[r²SCAN+rVV10] Nb2NiSeS4 (Cmcm): mean atomic volume = 20 Å3/atom
[r²SCAN+U+rVV10] Cl10 Cu1 W2 (P-1, triclinic): mean atomic volume = 24 Å3/atom
[r²SCAN+rVV10] Bi1 F6 N1 O2 (Cmmm, orthorhombic): mean atomic volume = 14 Å3/atom
[DFT (r2SCAN)] La1 Rh1 Zn4 (F-43m, cubic): mean atomic volume = 17 Å3/atom
[r²SCAN+rVV10] Na3 Pt1 Sb2 (Immm, orthorhombic): mean atomic volume = 25 Å3/atom
[DFT (r2SCAN)] Zr4V2Zn3C3 (C2/c): mean atomic volume = 15 Å3/atom
[DFT (r2SCAN)] C1 Mn6 N1 Zn2 (P4/mmm, tetragonal): mean atomic volume = 13 Å3/atom
[r²SCAN+U] Ba1 Fe1 O5 Sr2 (Immm, orthorhombic): mean atomic volume = 15 Å3/atom
[DFT (r2SCAN)] SrCrIrP2 (I-4m2): mean atomic volume = 19 Å3/atom
[r²SCAN+rVV10] C6H7BrO3 (P212121, orthorhombic): mean atomic volume = 10 Å3/atom [measured: volume = 10.18 Å³/atom (200 K, diffraction)]
[DFT (r2SCAN)] Mn2TiSi (P4/mmm): mean atomic volume = 13 Å3/atom
[DFT (r2SCAN)] Au1 Mg1 Y2 (P4/mmm, tetragonal): mean atomic volume = 25 Å3/atom
[DFT (r2SCAN)] Rb4ZnSi2O7 (P-1): mean atomic volume = 19 Å3/atom
[r²SCAN+U] CaU2O6 (Immm): mean atomic volume = 13 Å3/atom
[DFT (r2SCAN)] Cu1 Mg1 Y1 Zn1 (F-43m, cubic): mean atomic volume = 19 Å3/atom
[DFT (r2SCAN)] Al1 Mg2 Pt3 (P-3m1, trigonal): mean atomic volume = 15 Å3/atom
[r²SCAN+rVV10] As4 Ga3 K3 (Pnna, orthorhombic): mean atomic volume = 26 Å3/atom [measured: volume = 25.83 Å³/atom (diffraction)]
[DFT (r2SCAN)] Fe7 Sn8 (P2/m, monoclinic): mean atomic volume = 18 Å3/atom
[DFT (r2SCAN)] Ag3 In6 Sr2 (P-62m, hexagonal): mean atomic volume = 26 Å3/atom
[r²SCAN+rVV10] C7H7CoNO6 (C2/c): mean atomic volume = 9 Å3/atom [measured: volume = 9.58 Å³/atom (293 K, diffraction)]
[r²SCAN+rVV10] La6Bi5Te (C2/m): mean atomic volume = 36 Å3/atom
[DFT (r2SCAN)] Ga2 Yb1 (P6/mmm, hexagonal): mean atomic volume = 20 Å3/atom [measured: Ga2 Yb1 (P63/mmc): volume = 20.60 Å³/atom (293 K, diffraction)]
[DFT (r2SCAN)] Ga12 Ni1 Sc4 (Im-3m, cubic): mean atomic volume = 17 Å3/atom
[r²SCAN+U] Ce1 Cu2 F8 Na1 (I422, tetragonal): mean atomic volume = 13 Å3/atom
[DFT (r2SCAN)] Al1 Mn1 Ti1 (Amm2, orthorhombic): mean atomic volume = 15 Å3/atom
[DFT (r2SCAN)] La1 Y14 Zr1 (P4/mmm, tetragonal): mean atomic volume = 33 Å3/atom
[r²SCAN+rVV10] Br5 La4 N1 (C2/m, monoclinic): mean atomic volume = 29 Å3/atom
[r²SCAN+rVV10] CsLi3Sr4Cl12 (Im-3): mean atomic volume = 28 Å3/atom
[DFT (r2SCAN)] Ir2MoAl (P4/mmm): mean atomic volume = 14 Å3/atom
[DFT (r2SCAN)] Mg3Rh2Ag2 (Cmmm): mean atomic volume = 16 Å3/atom
[DFT (r2SCAN)] Ag2 Mg2 Sn2 Y1 (R-3m, rhombohedral): mean atomic volume = 22 Å3/atom
[DFT (r2SCAN)] Ce5Cr2S12 (C2/m): mean atomic volume = 23 Å3/atom